HISS gives the (11$\bar{2}$0) facet of KIrF$_6$ (space group R$\bar{3}$m) (15.2 Å thick film) a magnetic moment per atom of 0.25 μB per atom.
DD-r²SCANH gives B substituting for C (site 1 of 3) in Ag2CO3 (space group P-6) (1 in 6) (remark: doubtful) a calculated width of the largest electronic gap close to E$_F$ of 1.539 eV and a net spin magnetic moment per cell of 1 Bohr magnetons. When Ag2CO3 (P21/m) is measured, the optical gap is 2.36 eV (from a Tauc plot for an indirect gap, at an unstated temperature, by diffuse reflectance, on a powder).
HISS gives the (100) surface of ZrAu2Al2 (space group P4/nmm) (6.1 Å film) a density of states N(E) averaged over approximately E$_F$ ± 0.2 eV of 0.461 states/eV per atom.
HSE06 gives the (10$\bar{1}$0) facet of Pd$_2$InGa (space group P6$_3$/mmc) (10.8 Å thick film) (remark: doubtful: it includes the strain energy of another functional's geometry) a surface formation energy of 1.54 J m⁻².
LDA gives a freestanding sheet of GeGaSbSe (space group P3m1) (2 layers thick) an electron effective mass of 0.13 m0.
PBEsol gives the (010) facet of AgBi$_2$S$_3$F (space group P2$_1$/m) (9.8 Å thick film) a valence band maximum below the vacuum level of 4.82 eV.
r2SCAN predicts that Ir$_2$Ga (space group P2/m) has a lattice constant a of 4.620 Å, a lattice constant b of 2.805 Å and a unit cell dimension c of 6.578 Å.
r2SCAN gives Ti₃AuN (space group No. 221) a lattice constant a of 4.116 Å.
LDA gives the (0001) facet of Ti$_2$Pt$_3$Zn$_2$ (space group R$\bar{3}$m) (19.9 Å thick film) a work function of 4.73 eV.
r²SCAN+D3(BJ) predicts that a freestanding sheet of PtSSe (remark: doubtful) has a valence band maximum below the vacuum level of 6.02 eV.
PBEsol gives the (110) surface of Ti2TaNbC4 (space group P4mm) (8.8 Å film) a work function of 3.94 eV.
PBEsol predicts that MoGeSi (space group P4/nmm) has a density of states N(E) averaged over approximately E$_F$ ± 0.4 eV of 0.142 states/eV per atom.
PBEsol gives the (10$\bar{1}$1) facet of Mn$_3$Ge$_2$ (space group R$\bar{3}$m) (12.6 Å thick film) (remark: doubtful: the cells may be in different spin or electronic states, so their differences needn't come from the stated change) a magnetic moment per atom of 0.01 μB per atom.
r2SCAN gives the (110) facet of ZnO$_2$ (space group Pa$\bar{3}$) (8.6 Å thick film) a valence band maximum below the vacuum level of 5.69 eV.
r²SCAN+D3(BJ)-ATM+SOC gives lanthanum at the yttrium position (next to 6 Zn) in YZnSn (space group P6$_3$/mmc) (sublattice concentration 1/12) (remark: doubtful: it includes the strain energy of another functional's geometry) an energy of substitution of 0.06 eV.
PBEsol+SOC gives a thin film exposing the (0001) face of MoRu$_2$ (ca. 13 Å thick, outermost ruthenium exchanged for cobalt) a work function of 4.42 eV.